Simulation summary

C9H5N [#2], at 2 GPa / HSE06+D3(BJ) / atomic volume: 9.6 Å³/atom [experiment: C9H5N (P-1) at ambient pressure: volume 11.57 Å³/atom (173 K, diffraction)]
ordered Cd0.25Hg0.25Zn0.5S [#121] / HLE17 / calculated minimum direct band gap: 1.962 eV
FeCu2 [#69] / PBEsol (remark: not the ground state) / electronic density of states near the Fermi level (within about 0.4 eV): 1.275 states/eV per atom / largest atomic spin magnetic moment: 2.050 μ_B / magnetocrystalline anisotropy energy (positive for an easy axis): 0.085 meV per atom / MCA energy density (+ easy axis, − easy plane): 1.217 MJ/m³ / local orbital moment on the most magnetic species: 0.076 μ_B
Al5N2As2Sb [Cm] / r2SCAN / electronic density of states near the Fermi level (within about 0.2 eV): 0.108 states/eV per atom